| formula | space group | case | functional | remark | result | observed |
|---|---|---|---|---|---|---|
| L10 iron platinum | P4/mmm, tetragonal | +1% biaxial strain in the (001) plane | PBE | - | DOS near EF (about ±0.2 eV) 0.698 states/eV per atom; average Fermi velocity 4.823 10⁵ m/s; DOS spin polarization near EF -44.76 %; maximum atom-resolved spin moment 2.949 μ_B; energy relative to the unstrained structure 2.419 meV atom⁻¹; ⟨σ∥⟩ (tension positive) 2.502 GPa | FePt (P4/mmm): ordered moment = 2.8 μB (for Fe, by neutron diffraction, on a bulk sample) |
| CuAu-ordered GaP₀.₅As₀.₅ | - | - | PBEsol | - | shear modulus (VRH average) 48.01 GPa; Young's modulus (Voigt–Reuss–Hill average) 119.2 GPa; single-crystal elastic constant C11 150.1 GPa; single-crystal elastic constant C12 26.56 GPa; single-crystal elastic constant C13 54.35 GPa | - |
| rhombohedral BaMgSeTe | R3m, rhombohedral | - | GLLB-SC | - | electron effective mass m* 0.42 m0 | - |
| tetragonal HfGeO₄ (hafnium germanate) | P4̄m2, tetragonal | - | RPBE | - | electron effective mass m* 0.23 m0 | - |
| rhombohedral Ta₅CAs₄ | R3̄m, rhombohedral | at 3 GPa | PBEsol | - | average volume per atom 15.7 Å³ per atom | - |
| hexagonal ZrSeTe | P6̄m2, hexagonal | on the lattice of MoSeTe | TPSS | - | DOS near EF (about ±0.2 eV) 0.790 states/eV per atom | - |
| tetragonal Hf₂TiSiO₈ | I4̄m2, tetragonal | - | PET-OMat-S (machine-learned potential) | - | bulk elastic modulus 208 GPa | - |
| monoclinic HfPtS₄ | P2/m, monoclinic | - | rev-vdW-DF2 | without LO-TO splitting | highest optical phonon frequency at Γ 342 cm-1 | - |